First-principles data

NbTaBr₅Cl₃ (No. 1) by PET-OMat-S+D3(BJ) (machine-learned potential) => volume 28 Å³/atom
ordered Ga₀.₇₅Al₀.₂₅N(112̄0) (No. 156), thickness t = 4.7 Å by AM05 => computed smallest direct gap 1.541 eV [measured: Ga0.75Al0.25N (alloy, P63mc): band gap 3.95 eV (film, 106 nm, 300 K, spectroscopic ellipsometry)]